double perovskite LiLa2RuO6
functional: PBEsol, on the structure from r2SCAN, of the electrons alone, at long wavelengths
refractive index in PBEsol: 2.747
birefringence in PBEsol: 0.225

double perovskite Ba2NiMoO6, temperature: 300, grain: 20
functional: Boltzmann equation in r2SCAN+U
remark: without scattering by spins
mean lattice thermal conductivity at 300 K by the Boltzmann equation in r2SCAN+U: 6.56 W/(m K)
lattice thermal conductivity in its worst direction at 300 K by the Boltzmann equation in r2SCAN+U: 6.56 W/(m K)
ratio of the best direction's lattice thermal conductivity to the worst's at 300 K by the Boltzmann equation in r2SCAN+U: 1.00
mean lattice thermal conductivity in r2SCAN+U at 300 K in grains of 20 nm: 2.99 W/(m K)

HgTi3N2 (P6_3/mmc)
functional: r2SCAN, Reuss's bound at 300 K
Reuss bulk modulus at 300 K by r2SCAN: 173.7 GPa

Cu3TaTe2Se2 (Cmm2)
functional: r2SCAN+rVV10
net magnetic moment: 0.00 μB/atom

ordered CuGaTe0.5Se1.5 (C2)
functional: r2SCAN's bands fitted to HSE06's (with spin-orbit coupling)
band gap of the bands used, in HSE06 with spin-orbit coupling: 1.22 eV

Y2Ni3In5 (Cmc21)
functional: r²SCAN
phonon-limited resistivity at 300 K: 42.2 μΩ cm

ordered ZnSe0.25S0.75 (Pmn2_1)
functional: HSEsol
electronic permittivity: 5.44
lowest optical vibration at Γ: 63 cm⁻¹
highest vibration at Γ, with the longitudinal shift: 349 cm⁻¹

InOBr (Pmmn), temperature: 300
functional: HSE06+D3
lattice thermal conductivity in its best direction at 300 K by the Boltzmann equation in HSE06: 7.32 W/(m K)
mean lattice thermal conductivity with one isotope of each element at 300 K by the Boltzmann equation in HSE06: 5.14 W/(m K)
share of the heat-carrying phonons' scattering that is by four-phonon collisions at 300 K by the Boltzmann equation in HSE06: 21.8 %
free path beyond which half of the heat is carried at 300 K by the Boltzmann equation in HSE06: 14.7 nm
lattice thermal conductivity along a at 300 K by the Boltzmann equation in HSE06: 7.32 W/(m K)
lattice thermal conductivity along b at 300 K by the Boltzmann equation in HSE06: 7.24 W/(m K)

RbBiSiS4 (P2_1/c), (1 0 -2) facet
functional: r²SCAN
surface energy: 0.17 J/m2

Pt5InP (P4/mmm)
functional: r²SCAN
phonon-limited resistivity at 300 K: 17.0 μΩ cm

AgCu2AsTe4 (I-4)
functional: r2SCAN+rVV10
shear modulus: 16 GPa
Young's modulus: 43 GPa

tetragonal BiOI
functional: rev-vdW-DF2
volume: 24.8 Å³/atom
lab value: volume = 24.16 Å³/atom (diffraction)

ScPtGa (Pnma), gap: HSE06, wavelength: 365, period: 100, width: 30, height: 150
functional: an index that was given by hand
remark: with an index that was given by hand
wire-grid extinction ratio at 365 nm: 28.9 dB
wire-grid transmittance at 365 nm: 67 %
film's refractive index n at 365 nm: 2.18
film's extinction coefficient k at 365 nm: 2.96

GdMnGe2O7 (Cmme)
functional: r2SCAN+U
remark: the magnetic order is undecided
net magnetic moment: 0.00 μB/atom

Fe4Co (I4/mmm)
functional: r²SCAN
net magnetic moment: 2.48 μB/atom

γ-Zn3(PO4)2 (P21/c)
functional: r²SCAN
volume: 12.3 Å³/atom
lab value: Zn3(PO4)2 (C2/c): volume = 12.80 Å³/atom (diffraction)

YCu4Si3 (P4/mmm), (1 0 3) facet
functional: r²SCAN
surface energy: 1.46 J/m2

Ca2AuZn2P3 (P6_3/mmc)
functional: r²SCAN
highest vibration at Γ, without the longitudinal shift: 311 cm⁻¹
lowest optical vibration: 33 cm⁻¹
frequency of Ca in step with its own copies: 170.7 cm⁻¹

alpha-CaAlF5 (C2/c)
functional: DD-RSH-CAM
theoretical excess of the least direct gap over the band gap by DD-RSH-CAM: 0.00 eV

Zn3SeS2 (Cc), temperature: 300, grain: 20, mass of: Se, mass: 32.1
functional: Boltzmann equation in r2SCAN, with Se's mass set to 32.1
mean lattice thermal conductivity at 300 K by the Boltzmann equation in r2SCAN, with one element's mass changed: 28.67 W/(m K)
lattice thermal conductivity in its best direction at 300 K by the Boltzmann equation in r2SCAN, with one element's mass changed: 30.36 W/(m K)
lattice thermal conductivity in its worst direction at 300 K by the Boltzmann equation in r2SCAN, with one element's mass changed: 27.29 W/(m K)
ratio of the best direction's lattice thermal conductivity to the worst's at 300 K by the Boltzmann equation in r2SCAN, with one element's mass changed: 1.11
mean lattice thermal conductivity with one isotope of each element at 300 K by the Boltzmann equation in r2SCAN, with one element's mass changed: 31.16 W/(m K)
mean width of the phonons, as a share of their frequency, at 300 K by the Boltzmann equation in r2SCAN, with one element's mass changed: 1.76 %

ordered CaSe0.75S0.25 (R3m)
functional: r2SCAN+rVV10
density: 2.64 g/cm³
energy above competing phases: 355 meV/atom
cohesive energy: 4.52 eV/atom

AlSb (F-43m), (110) surface
functional: r2SCAN+rVV10
surface energy: 0.77 J/m2

Ag2CdSiS4 (I-42m)
functional: r²SCAN
shear modulus: 17 GPa
Young's modulus: 47 GPa

KLaTe2 (R-3m)
functional: phonons at Γ and the response to a field (r2SCAN+rVV10)
static permittivity, as AMSET was given it: 11.6
polar phonon's effective energy: 20 meV